Within LDA, orthorhombic intermetallic Mn5Pt (space group Cmmm, #65) ([001], [100] shear strain component = +3.38%) is found to have a total magnetic moment per atom of 0.00 μ_B/atom. Te (space group P41) was studied in r²SCAN+D3(BJ), where its mean atomic volume equals 35.0 Å^3/atom. In the lab, Te (P3121) shows a volume of 33.94 Å³/atom (diffraction). rhombohedral francium sodium silver antimonide FrNa2Ag3Sb2 (space group R-3m, #166) was studied in r²SCAN (remark: doubtful: it relaxed to a cell whose proportions differ from the given one's by over 8%), where its computed lowest direct band-gap energy E_dir equals 0.877 eV. C (space group R-3m) was studied in BEEF-vdW, where its mean atomic volume equals 9.7 Å^3/atom. Measurements on C (Fd-3m) find a volume of 5.67 Å³/atom (293 K, diffraction). Within r²SCAN, TiRuNi3Al3 (space group Amm2) (+0.8% uniaxial strain along [100]) is found to have a mean atomic volume of 12.6 Å^3/atom. NaCl-type HgO (8 GPa) was studied in MS1, where its electronic DOS in a window of about ±0.2 eV centered on the Fermi energy equals 0.368 states/eV per atom and its mean Fermi speed equals 3.296 10⁵ m/s. monoclinic intermetallic Zr8MnNi (space group C2/m, #12) (ε_[010] = +0.75%, uniaxial) was studied in LDA, where its electronic DOS in a window of about ±0.2 eV centered on the Fermi energy equals 1.260 states/eV per atom. Within PBEsol, orthorhombic intermetallic MoCo (space group Pmma, #51) is found to have an electronic DOS in a window of about ±0.4 eV centered on the Fermi energy of 0.988 states/eV per atom.